Task: estimate the DD-r2SCANH result for rhombohedral KNbO₃ (+1.5% uniaxial strain along [11-20]).
Answer: calculated band-gap energy 4.04 eV

Task: estimate the AM05 result for Ba₂Ca₂P₂O (I4/mmm, #139).
Answer: calculated band-gap energy 0.45 eV

Task: estimate the LDA result for Ga4SbP3 (P-43m).
Answer: calculated band-gap energy 0.41 eV

Q: What does DD-r2SCANH give for ZnTa2O6 (P42/mnm) (+1.5% uniaxial strain along [001])?
A: The calculated band-gap energy is 5.02 eV.
As measured, unstrained ZnTa2O6 (Pbcn) has a band gap of 4.36 eV.

Q: What does HSE06 give for Ba4As2HBr (R-3m) (+1.5% biaxial strain in the (0001) plane)?
A: The calculated band-gap energy is 1.98 eV.

Q: What does r2SCAN give for WOBr₃ (C2/m, #12) (+2% uniaxial strain along [100])?
A: The calculated band-gap energy is 0.00 eV.

Q: What does HSE06 give for Ba3Sc2Cu2O5Se2 (I4/mmm) (on the lattice of Ba3Sc2Cu2O5S2)?
A: The calculated band-gap energy is 2.81 eV.
In the lab, unstrained Ba3Sc2Cu2O5Se2 (I4/mmm) shows a band gap of 3.05 eV (powder, diffuse reflectance).

Task: estimate the HSE06 result for La₄Ru₄Si₃Ge (I4mm, #107).
Answer: calculated band-gap energy 0.00 eV

Q: What does LDA give for SnSiC2 (Cm)?
A: The calculated band-gap energy is 0.00 eV.

Q: What does HSE06 give for SnSi₂C₃ (Imm2, #44)?
A: The calculated band-gap energy is 1.87 eV.

Q: What does HSE06 give for tetragonal SrHfO3 (I4/mcm) (-0.75% biaxial strain in the (110) plane)?
A: The calculated band-gap energy is 5.67 eV.
Measurements on unstrained SrHfO3 (cubic perovskite, Pm-3m) find a band gap of 6.1 eV.

Task: estimate the GW (G0W0 from PBE) result for MgAlInS₄ (P222, #16).
Answer: calculated band-gap energy 3.32 eV

Task: estimate the rVV10 result for TeSe₂ (C2/m, #12) (+1% uniaxial strain along [001]) (remark: doubtful: the gap is so narrow that the bands may be crossed or inverted).
Answer: calculated band-gap energy 0.05 eV

Task: estimate the HSE06 result for Al3GaO4 (P1) (+2.4% uniaxial strain along [001], other dimensions held).
Answer: calculated band-gap energy 3.34 eV

Task: estimate the OFR2 result for HfSe₃ (P2₁/m, #11) (-0.75% uniaxial strain along [010]).
Answer: calculated band-gap energy 0.34 eV
In experiments on unstrained HfSe3 (ZrSe3 type, P21/m), the optical gap is 1.02 eV (diffuse reflectance spectroscopy).

Q: What does HSE06 give for ErInCu₄ (F4̄3m, #216) (on the lattice of ErAuCu4)?
A: The calculated band-gap energy is 0.00 eV.